formula & symmetry & case & experimental value & theory & mean atomic volume [Å³ per atom] \\
\hline
Al$_{2}$Ga$_{3}$N$_{3}$As$_{2}$ & R3m, no. 160 & - & - & DFT (LDA) & 14.9 \\
Li4CuInSn2 & R-3m & - & - & DFT (PBE) & 17.9 \\
Li2AlInI6 & Fm-3m & - & - & DFT (PBE) & 42.8 \\
2H delafossite silver aluminate & - & - & volume = 11.09 Å³/atom (diffraction) & DFT (PBE) & 11.4 \\
Al$_{6}$PAs$_{2}$Sb$_{3}$ & P3m1, no. 156 & - & - & DFT (r2SCAN) & 25.6 \\
Ag$_{4}$AsF & R$\bar{3}$m, no. 166 & under 2.5 GPa pressure & - & MACE-MPA-0 (machine-learned potential) & 17.1 \\
Sn$_{5}$Ge$_{3}$Si$_{4}$ & P3m1, no. 156 & uniaxial [1$\bar{1}$00] strain of -1.5% & - & DFT (PBEsol) & 26.2 \\
ordered Sn$_{0.125}$Si$_{0.875}$ & Pm, no. 6 & -1% (001) biaxial strain & - & DFT (PBEsol) & 21.3 \\